DFT results

Calculations on disilicon dinitride oxide (Cmc21, No. 36) (+2% uniaxial strain parallel to [100]) with PBE yield an electron effective mass m* of 0.45 m_0.
With MACE-MPA-0 (machine-learned potential), we obtain for InGaNAs (P3m1) (+2.4% uniaxial strain along [11-20]) an average volume per atom of 19.9 Å3/atom.
Calculations on PbZnSeTe (R3m) with HSE06@PBE yield a calculated minimum direct band gap of 1.929 eV.
With GW (G0W0 from PBE), we obtain for silicon(IV) oxide (Fd-3m, No. 227) a calculated minimum direct band gap of 8.487 eV. As measured, SiO2 (P42/mnm) has an optical gap of 8.75 eV (single crystal, 290 K, optical absorption threshold).
With SevenNet-0 (machine-learned potential), we obtain for ordered PbZr0.5Ti0.5O3 (Pmm2, No. 25) (biaxial ε_∥ = +1.5%, (010) plane) an average volume per atom of 14.8 Å3/atom.
Calculations on GeSi9 (R3m) with PBE yield an average volume per atom of 20.7 Å3/atom.
Calculations on Mn5B2Si (I4/mcm, No. 140) with r2SCAN yield a formation enthalpy of -0.35 eV per atom.
With PBE, we obtain for ilmenite (iron titanium trioxide) a density of states within about 0.2 eV of the Fermi energy of 0.433 states/eV per atom, a spin polarisation near the Fermi level of -100 % and a maximum local spin moment of 3.524 μB. Experiment gives it an ordered moment of 4 μB (ilmenite, for Fe).
Calculations on Mn3CrLi4O8 (P-1, No. 2) with PBE+U yield a maximum local spin moment of 3.830 μB.
Calculations on Y2Sc2InGa2N7 (Imm2) (+2% biaxial strain in the (010) plane) with HSEsol yield a calculated minimum direct band gap of 2.033 eV.
Calculations on alpha-quartz-type gallium(III) arsenate (biaxial ε_∥ = -0.8%, (10-10) plane) with HSE06@PBE yield a calculated E_g of 5.14 eV.
With PET-MAD-S 1.6 (machine-learned potential), we obtain for ordered Cd0.25Hg0.25Zn0.5S (Cm, No. 8) (biaxial ε_∥ = -3%, (100) plane) an E(ε) − E(0) of 13.44 meV per atom and a mean in-plane stress (negative in compression) of -3.306 GPa.
Calculations on Ti3NbO8 (C2/m, No. 12) (biaxial ε_∥ = +2.4%, (100) plane) with PBEsol yield an average volume per atom of 10.9 Å3/atom.
With HSE06@PBE, we obtain for ordered ZnSn0.5Ge0.5O3 (R3, No. 146) (biaxial ε_∥ = -2%, (0001) plane) a calculated E_g of 3.63 eV.
Calculations on 8H-ZnS (P63mc) (+2.4% biaxial strain in the (0001) plane) with PBEsol yield an electron effective mass m* of 0.16 m_0. Experiment gives unstrained ZnS (hexagonal (C6v)) an electron mass of 0.28 m_e (single crystal).
With SevenNet-0 (machine-learned potential), we obtain for ordered PbHf0.5Ti0.5O3 (R3m, No. 160) (remark: without LO-TO splitting) a highest phonon wavenumber at q = 0 (without LO–TO splitting) of 773 1/cm.